Calculated properties

formula; space group; case; theory; remark; result; observed
BaCaMg4As4; P2/m; -2.4% biaxial strain in the (001) plane; LAK; -; "energy relative to the unstrained cell 10.75 meV/atom; mean in-plane stress, positive in tension -2.891 GPa"; -
tetragonal rutile tin dioxide; -; -1% [001] uniaxial strain; PET-OMat-S (machine-learned potential); -; volume 13 Å³/atom; unstrained SnO2 (P42/mnm): volume 11.92 Å³/atom (diffraction)
NiAg; R-3m; +3% biaxial strain in the (11-20) plane; SevenNet-l3i5 (machine-learned potential); -; "energy relative to the unstrained cell 15.92 meV/atom; mean in-plane stress, positive in tension 5.593 GPa"; -
orthorhombic nickel germanide; Pnma; under biaxial strain of +1.6% in the (010) plane, other dimensions fixed; DFT (PBE); -; "mean distance to the nearest neighbour 2.375 Å; shortest distance from Ni to its first shell of neighbours 2.375 Å; longest distance from Ni to its first shell of neighbours 2.867 Å"; -
MnFeCoNi; Pmm2; +0.8% uniaxial strain along [100]; DFT (PBEsol); -; "density of states within about 0.4 eV of the Fermi level 1.245 states/eV per atom; largest spin moment on one atom 2.365 μB; energy relative to the unstrained cell 0.542 meV/atom; uniaxial stress, positive in tension 2.226 GPa"; -
rhombohedral BiSbSeTe₂; R3m; under biaxial strain of +3.6% in the (0001) plane, other dimensions fixed; PBE+D3(BJ); without LO-TO splitting; highest zone-center phonon frequency 157 cm-1; -
cubic GdScFe₄; F-43m; -; MACE-MPA-0 (machine-learned potential); not the ground state; formation energy -0.1 eV/atom; -
trigonal Co₂PdNi₃; P3m1; -; PET-OMat-S (machine-learned potential); -; lowest optical phonon at the zone centre (negative if imaginary) 65.99 cm⁻¹; -
Cd3SeTe2; Imm2; at 2 GPa; DFT (PBEsol); -; "longest distance from Se to its first shell of neighbours 2.625 Å; change in volume -3.928 %"; -
monoclinic InGa₅Se₄S₂; Cm; -; PBE+D3; -; hole mass (harmonic mean over directions) 0.253 m_e; -
L10 NiFe; P4/mmm; under biaxial strain of -4.5% in the (001) plane, other dimensions fixed; r2SCAN meta-GGA; -; "density of states within about 0.2 eV of the Fermi level 0.490 states/eV per atom; mean Fermi velocity 5.844 10⁵ m/s; spin polarisation near the Fermi level -47.98 %; largest spin moment on one atom 2.755 μB; energy relative to the unstrained cell 71.91 meV/atom; mean in-plane stress, positive in tension -25.46 GPa"; unstrained NiFe (alloy, Fm-3m): ordered moment 2.6 μB (for Fe, neutron diffuse scattering)
GdCo5; P6/mmm; -; r2SCAN meta-GGA; -; "density of states within about 0.2 eV of the Fermi level 1.261 states/eV per atom; spin polarisation near the Fermi level -75.53 %; largest spin moment on one atom 6.602 μB"; -
monoclinic Sc₄AlN₅; C2/m; +1% isotropic strain within the (010) plane; DFT (PBE); -; volume 11 Å³/atom; -
rhombohedral tricalcium tungstate; R-3; -1% isotropic strain within the (0001) plane; r2SCAN meta-GGA; -; theoretical band gap 3.8 eV; unstrained Ca3WO6 (P21/c): band gap 3.6 eV (powder, diffuse reflectance)
tetragonal niobium phosphide; I4₁md; -; DFT-LDA; -; volume 15 Å³/atom; -
GaAlSb2; R3m; -1.2% biaxial strain in the (0001) plane; PET-OMAD-S (machine-learned potential); -; lowest optical phonon at the zone centre (negative if imaginary) 46.13 cm⁻¹; -